DFT results

When BaS3 (P-421m) is measured, the band gap is 2.51 eV (nanostructure, diffuse reflectance). When BaS3 in No. 41 is calculated with DFT (r2SCAN), the r2SCAN band gap before spin-orbit correction is 1.36 eV.